Q: What does PET-OMAD-S+D3(BJ) (machine-learned potential) give for monoclinic InSe ([010] axis strained uniaxially by +0.75%)?
A: The V/N is 24 A^3/atom.

Q: What does PBEsol give for α-LiAlO2 (R-3m)?
A: The V/N is 8 A^3/atom.
As measured, LiAlO2 (P41212) has a volume of 10.43 Å³/atom (345 K, diffraction).

Task: estimate the PBEsol result for KScPb₂O₆ (Amm2, #38).
Answer: V/N 15 A^3/atom

Q: What does rev-vdW-DF2 give for MgGa3 (Pm-3m)?
A: The V/N is 18 A^3/atom.

Task: estimate the PBE result for SrZnSn₂O₆ (R3, #146).
Answer: V/N 14 A^3/atom

Task: estimate the PBE result for ordered Ga₀.₇₅Al₀.₂₅As (P4̄m2, #115) (under biaxial strain of +1% in the (001) plane).
Answer: V/N 24 A^3/atom

Task: estimate the rigid-ion Morse (force field) result for Fe₂O₃ (R3̄c, #167) ([112̄0] axis strained uniaxially by -1%).
Answer: V/N 9 A^3/atom
Measurements on unstrained Fe2O3 (R-3c) find a volume of 10.04 Å³/atom (diffraction).

Q: What does SevenNet-0 (machine-learned potential) give for CsLaCl4 (R-3m) (at 4.5 GPa)?
A: The V/N is 30 A^3/atom.

Task: estimate the PET-OMat-S (machine-learned potential) result for ordered Sn₁.₅Si₁.₅P₄ (P6̄, #174) (external pressure of 0.5 GPa).
Answer: V/N 25 A^3/atom

Task: estimate the PBEsol result for B₄NPSb₂ (R3m, #160).
Answer: V/N 13 A^3/atom

Task: estimate the PBE result for Ta₂HfNbV₂C₄ (Pm, #6).
Answer: V/N 12 A^3/atom

Task: estimate the PBEsol result for SnGe₃Si₂N₈ (Pm, #6) (under biaxial strain of +2% in the (001) plane).
Answer: V/N 13 A^3/atom

Q: What does LDA give for AgSb (Cmcm, #63)?
A: The V/N is 21 A^3/atom.

Task: estimate the PET-MAD-S 1.6+D3(BJ) (machine-learned potential) result for WSSe (P3̄m1, #164).
Answer: V/N 19 A^3/atom

Q: What does MACE-MPA-0 (machine-learned potential) give for La2Co3 (Cmce) (-1% biaxial strain in the (001) plane)?
A: The V/N is 19 A^3/atom.
In experiments on unstrained La2Co3 (Cmce), the volume is 19.59 Å³/atom (diffraction).

Q: What does PBEsol give for WTi₃C₄ (R3̄m, #166) (under biaxial strain of +2% in the (0001) plane)?
A: The V/N is 10 A^3/atom.

Q: What does PBEsol give for Zn₃S₂Se (Imm2, #44) (under biaxial strain of -3% in the (010) plane)?
A: The V/N is 20 A^3/atom.

Q: What does PET-OMat-S (machine-learned potential) give for Si₃V₂CN₄ (R3̄m, #166)?
A: The V/N is 9 A^3/atom.

Task: estimate the GFN1-xTB (tight binding) result for ordered Ga₀.₇₅Al₀.₂₅N (P3m1, #156) ([0001] axis strained uniaxially by -0.8%).
Answer: V/N 13 A^3/atom

Task: estimate the PBE result for Fe₃Ni₃P₂ (C2, #5).
Answer: V/N 11 A^3/atom

Q: What does PBE give for CsGaSeTe (Pmm2, #25)?
A: The V/N is 40 A^3/atom.

Q: What does PET-OMat-S+D3(BJ) (machine-learned potential) give for zinc-blende InP (F-43m)?
A: The V/N is 26 A^3/atom.
Measurements on it find a volume of 25.27 Å³/atom (diffraction).

Q: What does PBE+SOC give for Hf3TiO8 (I-42m)?
A: The V/N is 11 A^3/atom.

Q: What does optB86b-vdW give for HfTi3O8 (Cmmm)?
A: The V/N is 10 A^3/atom.

Q: What does GFN1-xTB (tight binding) give for W2MoHfS8 (P3m1) (remark: doubtful: it relaxed to a cell whose proportions differ from the given one's by over 8%)?
A: The V/N is 18 A^3/atom.

Task: estimate the MACE-MPA-0 (machine-learned potential) result for GeScInTe₄ (I4̄m2, #119).
Answer: V/N 31 A^3/atom

Q: What does PET-OMat-S (machine-learned potential) give for Ga (Cmce)?
A: The V/N is 20 A^3/atom.
Experiment gives Ga (Cmce) a volume of 19.47 Å³/atom (diffraction).

Task: estimate the PBE result for HfPtSi₂ (Pmc2₁, #26).
Answer: V/N 17 A^3/atom

Q: What does PBE give for ordered CdSe₀.₅Te₀.₅ (P3m1, #156) (under biaxial strain of +1.5% in the (0001) plane)?
A: The V/N is 34 A^3/atom.

Q: What does LDA give for ordered Sn₀.₂Si₀.₈C (R3m, #160) ([112̄0] axis strained uniaxially by +3%)?
A: The V/N is 11 A^3/atom.

Q: What does PBEsol+D3(BJ) give for TeO₂ (P4₂/mnm, #136)?
A: The V/N is 14 A^3/atom.
In experiments on it, the volume is 14.50 Å³/atom (diffraction).

Q: What does PET-OMat-S+D3(BJ) (machine-learned potential) give for ordered W₀.₂₅Mo₀.₇₅S₂ (P6̄m2, #187) (under biaxial strain of -1% in the (0001) plane)?
A: The V/N is 17 A^3/atom.